2H-tungsten diselenide ((0001) plane strained biaxially by -3%, remaining dimensions unchanged) was studied in GFN1-xTB (tight binding), where its mean electron mass equals 0.41 electron masses.

InGaPSb (space group P3m1, #156) (at p = 1.5 GPa) was studied in LAK, where its calculated band gap equals 0.77 eV.

Zn₃S₂Se (space group P3m1, #156) (-1.2% (112̄0) biaxial strain) was studied in DFT-PBE, where its calculated smallest direct gap equals 1.446 eV.

Within DFT (r2SCAN), HfZr₂TiO₈ (space group Cm, #8) ([100] axis strained uniaxially by -1.2%) is found to have a calculated band gap of 3.30 eV.

Sc₈InGaAl₂N₁₂ (space group P1̄, #2) was studied in DFT (r2SCAN), where its lowest optical phonon at the zone centre (negative if imaginary) equals 124.1 cm⁻¹.

Experiment gives NiSi (Pnma) a band gap of 0 eV (metallic, no gap). NiSi (nickel monosilicide) (space group Pmmn, #59) was studied in LDA (VWN), where its calculated band gap equals 0.00 eV.

Within PBE+D3, Al4PSb3 (space group Pmm2) (+2% biaxial strain in the (001) plane, other dimensions held) is found to have a mean electron mass of 0.15 electron masses.

Within DFT (LDA), CaF2-type cobalt disilicide (at p = 12 GPa) is found to have a density of states within about 0.2 eV of the Fermi level of 0.326 states/eV per atom and a mean Fermi velocity of 7.771 10⁵ m/s.

Measurements on unstrained InP (zinc blende, F-43m) find a band gap of 1.34 eV (300 K). InP (indium phosphide) (+1.2% (001) biaxial strain) was studied in GW (G₀W₀@LDA), where its calculated smallest direct gap equals 1.098 eV.

Within DFT-PBE, Sc₂Mn₃Si (space group P6₃/mmc, #194) is found to have a lattice constant a of 4.918 Å and a lattice constant c of 8.092 Å.

beta-silicon nitride (space group P6₃/m, #176) (-0.8% (0001) biaxial strain) was studied in GFN1-xTB (tight binding), where its energy relative to the unstrained cell equals 1.859 meV/atom and its mean in-plane stress, positive in tension equals -3.316 GPa.

Experimentally, unstrained SiO2 (C2221) has a volume of 15.08 Å³/atom (diffraction). Within non-SCC DFTB (tight binding), SiO₂ (silica) (space group C222₁, #20) (-2% (001) biaxial strain) is found to have a volume of 13.4 Å³ per atom.